At the HSE06 hybrid DFT level, CaGeP2S6 [Pc] shows a calculated smallest valence-to-conduction band separation at the same k-point of 3.15 eV.

At the HSE06 hybrid DFT level, YTa3S6 [R32] shows a calculated smallest valence-to-conduction band separation at the same k-point of 1.51 eV.

According to r2SCAN meta-GGA, CoTaO4 [P2/c] has a calculated smallest valence-to-conduction band separation at the same k-point of 1.32 eV.

According to HSE06 hybrid DFT, CsInSnTe4 [I-4] has a calculated smallest valence-to-conduction band separation at the same k-point of 1.83 eV.

According to HSE06 hybrid DFT, KAcSn2O6 [R32] has a calculated smallest valence-to-conduction band separation at the same k-point of 3.23 eV.

At the HSE06 hybrid DFT level, BiSBr [Pnma] shows a calculated smallest valence-to-conduction band separation at the same k-point of 2.68 eV. In experiments on BiSBr (Pnma), the smallest direct gap is 1.97 eV (nanostructure, diffuse reflectance).

At the HSE06 hybrid DFT level, CuAlTe2 [P-4m2] shows a calculated smallest valence-to-conduction band separation at the same k-point of 1.64 eV, a ρ of 5.20 g/cc and an E_compound − E_competing phases of 10 meV per atom. Experiment gives CuAlTe2 (chalcopyrite, I-42d) a band gap of 2.06 eV (300 K) and a density of 5.5 g/cm³.

At the HSE06 hybrid DFT level, RbZnAs [P6_3/mmc] shows a calculated smallest valence-to-conduction band separation at the same k-point of 1.09 eV.

According to HSE06 hybrid DFT, CeY2O4Cl2 [I4/mmm] has a calculated smallest valence-to-conduction band separation at the same k-point of 3.99 eV.

According to HSE06 hybrid DFT, LiScBr4 [P2/c] has a calculated smallest valence-to-conduction band separation at the same k-point of 4.16 eV.

According to HSE06 hybrid DFT, TlI2 [P-1] has a calculated smallest valence-to-conduction band separation at the same k-point of 1.60 eV.

According to HSE06 hybrid DFT, BiPaO4 [Pnna] has a calculated smallest valence-to-conduction band separation at the same k-point of 4.86 eV.

According to HSE06 hybrid DFT, K2Zn(SeO3)2 [R-3m] has a calculated smallest valence-to-conduction band separation at the same k-point of 5.99 eV.

According to HSE06 hybrid DFT, TlBr [Cmcm] has a calculated smallest valence-to-conduction band separation at the same k-point of 2.74 eV. As measured, TlBr (Pm-3m) has a smallest direct gap of 3.05 eV (optical).

According to HSE06 hybrid DFT, SbN2F7 [Cm] has a calculated smallest valence-to-conduction band separation at the same k-point of 7.09 eV.

At the HSE06 hybrid DFT level, TlIBrF [P21/m] shows a calculated smallest valence-to-conduction band separation at the same k-point of 2.87 eV.

At the HSE06 hybrid DFT level, BaYCuSe3 [Cmcm] shows a calculated smallest valence-to-conduction band separation at the same k-point of 2.08 eV.

At the r²SCAN+U level, Na2MgNi3O8 [C2/m] shows a calculated smallest valence-to-conduction band separation at the same k-point of 1.45 eV.

At the HSE06+D3 level, Na3AlP2 [Ibam] shows a calculated smallest valence-to-conduction band separation at the same k-point of 2.57 eV, a ρ of 2.14 g/cc and an E_compound − E_competing phases of -39 meV per atom. When Na3AlP2 (Ibam) is measured, the density is 1.94 g/cm³ (orthorhombic, X-ray density).

At the HSE06 hybrid DFT level, RbNaBaH4 [I4mm] shows a calculated smallest valence-to-conduction band separation at the same k-point of 4.36 eV.

At the HSE06 hybrid DFT level, K2Tl2V2O7 [P-3m1] shows a calculated smallest valence-to-conduction band separation at the same k-point of 3.17 eV.

According to HSE06 hybrid DFT, CaPtO3 [Cmcm] has a calculated smallest valence-to-conduction band separation at the same k-point of 3.26 eV, a ρ of 8.29 g/cc and an E_compound − E_competing phases of 7 meV per atom.

According to HSE06 hybrid DFT, Li4CoAl3O8 [R-3m] has a calculated smallest valence-to-conduction band separation at the same k-point of 4.88 eV.

At the HSE06 hybrid DFT level, LiSrN [Pnma] shows a calculated smallest valence-to-conduction band separation at the same k-point of 1.67 eV.

At the r²SCAN+rVV10 level, K2SnAs2 [Ibam] shows a calculated smallest valence-to-conduction band separation at the same k-point of 1.35 eV.

At the HSE06 hybrid DFT level, MgZn5O6 [Cmmm] shows a calculated smallest valence-to-conduction band separation at the same k-point of 2.96 eV.

According to r2SCAN meta-GGA, Ba2(CN2)Br2 [C2/m] has a calculated smallest valence-to-conduction band separation at the same k-point of 4.47 eV.

At the r2SCAN meta-GGA level, InGa11B4O24 [Pm] shows a calculated smallest valence-to-conduction band separation at the same k-point of 3.62 eV.

At the HSE06 hybrid DFT level, Zr2OsPtSb2 [P-4m2] shows a calculated smallest valence-to-conduction band separation at the same k-point of 1.95 eV.

At the HSE06 hybrid DFT level, NaB5C [Pnma] shows a calculated smallest valence-to-conduction band separation at the same k-point of 2.31 eV.

According to HSE06 hybrid DFT, rhombohedral K2Sn2O3 [R-3m] has a calculated smallest valence-to-conduction band separation at the same k-point of 1.73 eV.

According to HSE06 hybrid DFT, RaCO3 [Pmmn] has a calculated smallest valence-to-conduction band separation at the same k-point of 6.75 eV.